RbAlTiO4 [Pna21] / DFT-r2SCAN / energy of formation: -3.1 eV per atom
Cu4Ga3AlTe8 [C2] / DFT-HSE06 / calculated band gap with spin-orbit coupling: 1.21 eV [experiment: CuAl0.25Ga0.75Te2 (alloy, I-42d): band gap = 1.34 eV (nanostructure)]
AgAlSiTe4 [I-4] / r2SCAN+rVV10 / shear modulus: 15 GPa / Young's modulus: 40 GPa
La3CTe [Pm-3m], (211) surface / r2SCAN+rVV10 / surface energy: 0.8 J/m²
RbWO3 [Pm-3m] / r2SCAN+rVV10 / bulk modulus: 226 GPa
HgZnSeS [R3m], substitutional P on the S site / the study of a defect (r2SCAN+rVV10, against HSE06's band edges) / defect's formation energy in mid-gap, under the growth that favours it: 0.83 eV
CuTcO4(11-22) slab [P3121] / r2SCAN+U+rVV10 (remark: perhaps lowered by a distortion) / surface energy: 0.4 J/m²
Mn4FeGeB2(001) slab [I4/mcm], slab: large / RPBE / adsorption energy of COOH by RPBE: -0.63 eV / adsorption energy of HCOO by RPBE: -1.02 eV / adsorption energy of COOH less that of HCOO by RPBE: 0.39 eV